Mn3Si2Te6 (space group P-31c) by r2SCAN+rVV10 -> upper limit of the phonon spectrum 481 cm^-1, average phonon frequency 147 cm^-1, θD (from mean phonon frequency) 282 K, largest phonon band gap 126 cm^-1, zero-point energy 27.4 meV/atom, cv at 298 K 0.262 J/(g K); vs measured: Debye temperature 159 K (trigonal, single crystal, calorimetric, heat-pulse relaxation calorimetry)
LaCuSe₂ (space group P2/m, #10) by r2SCAN+rVV10 -> cv at 298 K 0.268 J/(g K)
Cu3TaSe2S2 (space group Cmm2) by r2SCAN meta-GGA -> 1D u_rms(Cu) at 0 K 0.051 Å, 1D u_rms(Ta) at 0 K 0.030 Å, 1D u_rms(Se) at 0 K 0.042 Å, 1D u_rms(S) at 0 K 0.050 Å
BiGaO₃ (space group R3c, #161), at 300 K by r2SCAN meta-GGA -> third-order force as a percentage of the second-order force for classical thermal displacements 15, four-phonon scattering as a percentage of all scattering of heat-carrying phonons 12, percent of lattice heat conduction due to interband phonon tunneling 14
CsReF₆ (space group R3̄, #148) by r2SCAN meta-GGA -> Cs phonon band center 57 cm^-1, Re phonon band center 181 cm^-1, F phonon band center 296 cm^-1
FeGe(BO3)2 (space group P-1) by r2SCAN+U and HSE06 -> static relative permittivity 9
beta′-As2Te3 (space group P21/m), electrons by HSE06 hybrid DFT -> largest ratio of power factor to scattering time at room temperature with a thermopower of at least 100 μV/K in magnitude 19 ×10¹⁰ W/(m K² s)
SrCa3Te4 (space group Cmmm) by r2SCAN+rVV10 -> vibrational free energy at 50 K 21 meV/atom, vibrational free energy at 100 K 15 meV/atom, vibrational free energy at 200 K -11 meV/atom, vibrational free energy at 298 K -48 meV/atom, vibrational free energy at 600 K -208 meV/atom, vibrational free energy at 1000 K -479 meV/atom